First-principles data

ZrIrCo (Imma) by MACE-MPA-0 (machine-learned potential) => volume 15 Å³ per atom
YGa3As4 (Pmm2) by PET-MAD-S 1.6 (machine-learned potential) => volume 26 Å³ per atom
Nb10PtAu (P-1) by PBEsol => volume 17 Å³ per atom
ilmenite-type CuVO3 (R-3) by PBEsol => volume 10 Å³ per atom
La3YCu4S4Te4 (P1) by r2SCAN => volume 23 Å³ per atom
PbTe2 (Pnnm) by r2SCAN => volume 40 Å³ per atom
ordered Cs1.5Rb0.5TeCl4Br2 (P-4m2) by r2SCAN => volume 34 Å³ per atom
BaSrMgSi2O7 (P2_1) by HSE06 => volume 15 Å³ per atom
PdNi7 (R-3m) by PBEsol => volume 11 Å³ per atom
ordered Hf0.25Zr0.75PdCuIn (P-43m) by r2SCAN => volume 17 Å³ per atom
ReMoAu10 (Imm2) by HSE06 (remark: doubtful) => volume 17 Å³ per atom
In6GaSn2 (C2/m) by r2SCAN => volume 26 Å³ per atom
MgY2Te4 (C2/m) by PET-OMat-S (machine-learned potential) => volume 33 Å³ per atom
La3Bi2Te (Immm) by r2SCAN => volume 36 Å³ per atom
Sc6As2SeS (Pm) by PET-MAD-S 1.6 (machine-learned potential) => volume 21 Å³ per atom
TaMo2Se3S3 (Cm) by rev-vdW-DF2 => volume 20 Å³ per atom
ordered AlP0.6As0.4 (C2) by PBEsol => volume 21 Å³ per atom
RbNa2TaSe4 (I-42m) by r2SCAN => volume 32 Å³ per atom
In8Ga4Sb5P7 (C2) by PET-OMAD-S (machine-learned potential) => volume 27 Å³ per atom
SnAsS (P-1) by vdW-DF2 => volume 31 Å³ per atom
ordered Ba0.5Sr0.5RuO3 (Imm2) by r2SCAN => volume 13 Å³ per atom
VB (vanadium monoboride) (I4_1/amd) by HSE06 => volume 9 Å³ per atom [experimental value: VB (Cmcm): volume = 9.43 Å³/atom (diffraction)]
Sr2FeO3 (Immm) by r2SCAN => volume 15 Å³ per atom
NaH3Si2O6 (Fdd2) by r2SCAN => volume 11 Å³ per atom [experimental value: volume = 10.89 Å³/atom (diffraction)]
NbCr2Se6 (C2/m) by r2SCAN+rVV10 => volume 21 Å³ per atom
ScAsSe (Pnma) by r2SCAN => volume 20 Å³ per atom
Hf2TaS4Se2 (C2/m) by rVV10 => volume 23 Å³ per atom
Li4CuNCl2 (Immm) by MACE-MPA-0+D3(BJ) (machine-learned potential) => volume 15 Å³ per atom
La5YIn6 (Immm) by PET-OMat-S (machine-learned potential) => volume 30 Å³ per atom
Sr2LaF8 (Immm) by r2SCAN => volume 14 Å³ per atom
Rb2TeCl4I2 (I4/m) by PET-MAD-S 1.6 (machine-learned potential) => volume 36 Å³ per atom
Ti2PdSi2 (P4/mbm) by PBEsol => volume 14 Å³ per atom